First-principles data

Task: estimate the revTPSS result for YBCO-124 (Ba2YCu4O8).
Answer: net magnetization 0.00 μB/atom

Task: estimate the rVV10 result for TmPt3 (Pm-3m) (remark: 4f moments left out).
Answer: net magnetization 0.00 μB/atom

Task: estimate the revTPSS result for MnWO4 (P2/c) (remark: in its own antiferromagnetic order).
Answer: net magnetization 0.00 μB/atom

Q: What does RPBE give for HfRh3 (Pm-3m)?
A: The net magnetization is 0.00 μB/atom.

Q: What does r2SCAN+rVV10 give for CeNi2Al3 (P6/mmm) (remark: in its own antiferromagnetic order)?
A: The net magnetization is 0.00 μB/atom.

Task: estimate the PBEsol result for GdIr2 (Fd-3m, cubic).
Answer: net magnetization 2.34 μB/atom
In the lab, it shows a saturation moment per atom of 2.3 μB (MgCu2 type, 0 K).

Task: estimate the revPBE+D3 result for MnNi (P4/mmm, tetragonal) (remark: in its own antiferromagnetic order).
Answer: net magnetization 0.00 μB/atom

Q: What does HSE06 give for S3Th2 (Pnma, orthorhombic)?
A: The net magnetization is 0.00 μB/atom.

Task: estimate the SCAN result for Cu2MnAl Heusler alloy (Fm-3m).
Answer: net magnetization 0.94 μB/atom
Experimentally, it has a saturation moment per atom of 1.02 μB (0 K).

Task: estimate the rVV10 result for monoclinic CuO (C2/c, monoclinic).
Answer: net magnetization 0.00 μB/atom

Task: estimate the PBE result for Nb3Br8 (R-3m) (remark: in its own antiferromagnetic order).
Answer: net magnetization 0.00 μB/atom

Task: estimate the optB86b-vdW result for CeS (Fm-3m, cubic).
Answer: net magnetization 0.00 μB/atom

Task: estimate the r2SCAN+rVV10 result for Ru2Si2U (I4/mmm, tetragonal).
Answer: net magnetization 0.46 μB/atom

Q: What does PBEsol give for spinel CdCr2S4?
A: The net magnetization is 0.86 μB/atom.
Experiment gives it a saturation moment per atom of 0.793 μB (spinel, single crystal, 4.2 K, vapor transport grown).

Task: estimate the LAK result for hexagonal Laves phase Fe2Sc (P63/mmc, hexagonal).
Answer: net magnetization 1.23 μB/atom
Experiment gives it a net moment of 0.967 μB/atom (at 4.2 K, by magnetometry).

Task: estimate the PBE result for Br2Mn (P-3m1, trigonal) (remark: in its own antiferromagnetic order).
Answer: net magnetization 0.00 μB/atom

Task: estimate the MS2 result for Mn3Ta2O8 (I41/a) (remark: in its own antiferromagnetic order).
Answer: net magnetization 0.00 μB/atom

Q: What does rVV10 give for MgCu2-type CePt2?
A: The net magnetization is 0.00 μB/atom.

Task: estimate the HSEsol result for Cr2AlC MAX phase (P63/mmc).
Answer: net magnetization 0.06 μB/atom

Q: What does revTPSS give for fluorite-type H2Ti?
A: The net magnetization is 0.00 μB/atom.

Task: estimate the r2SCAN+D4 result for Mn2Al3Si3O11(OH)3 (P21/m) (remark: in its own antiferromagnetic order).
Answer: net magnetization 0.00 μB/atom

Task: estimate the optB86b-vdW result for Co3Al2Si3O12 (Ia-3d) (remark: in its own antiferromagnetic order).
Answer: net magnetization 0.00 μB/atom

Task: estimate the optB86b-vdW result for MnPS3 (C2/m) (remark: in its own antiferromagnetic order).
Answer: net magnetization 0.00 μB/atom

Q: What does B3LYP give for C15 Co2Sc (remark: in its own antiferromagnetic order)?
A: The net magnetization is 0.00 μB/atom.